We ran DFT (r2SCAN) on Hf$_{4}$BaS$_{8}$ in R3m and found that its average volume per atom is 26.8 Å3/atom.
We ran r2SCAN, of the electrons alone, at long wavelengths on KSCN in Pmn21 and found that its RI is 1.547 and its birefringence is 0.198. Experimentally, KSCN (Pbcm) has a refractive index of 1.66 (at 589 nm).
When TeO2 in P-421m is calculated with DFT (r2SCAN), the computed E$_{g}$ is 3.39 eV. As measured, TeO2 (P41212) has a band gap of 3.58 eV (powder, 295 K, diffuse reflectance).
We ran DFT (PBE) on CdSb$_{2}$O$_{6}$ in P$\bar{3}$1m and found that its computed E$_{g}$ is 1.43 eV. Experiment gives it a band gap of 3.48 eV (powder, diffuse reflectance).
When LiGeBr3 in P63 is calculated with DD-r2SCANH with spin-orbit coupling, the difference between the lowest direct and fundamental band gaps (E$_{dir}$ − E$_{g}$) in DD-r2SCANH is 0.29 eV.
When Ti$_{2}$BiTlO$_{6}$ in R3m is calculated with HSE06, of the electrons alone, at long wavelengths, the birefringence is 0.276 and the RI is 2.406.
We ran r2SCAN+rVV10 on NiCs$_{2}$As$_{2}$ in Cmcm and found that its computed E$_{P}$ at the smallest direct gap is 0.02 eV.
When HoRh3O6 in C2/m is calculated with DFT (r2SCAN), the average volume per atom is 12.3 Å3/atom.
When AlPdO$_{2}$ in R$\bar{3}$m (compare: mixture) is calculated with BEEF-vdW, the BEEF-vdW formation energy is -2.008 eV atom⁻¹, the standard deviation σ$_{BEEF}$ of the formation energy E$_{f}$ is 0.297 eV atom⁻¹, the ensemble spread of the energy of decomposition into competing phases is 20 meV/atom and the ensemble probability of stability against decomposition into its competing phases is 69 %.
When LiYCu2P2 in P-3m1 is calculated with DFT (r2SCAN), the average volume per atom is 15.0 Å3/atom.
We ran DFT (r2SCAN) on Li2TiSiO5 in Pmn21 (remark: without LO-TO splitting) and found that its highest optical phonon frequency at Γ is 1007 cm-1.
When Na$_{2}$CsAs in Fm$\bar{3}$m is calculated with r2SCAN+rVV10, the computed E$_{P}$ at the smallest direct gap is 8.02 eV and the computed optical absorption edge minus bandgap is 0.05 eV.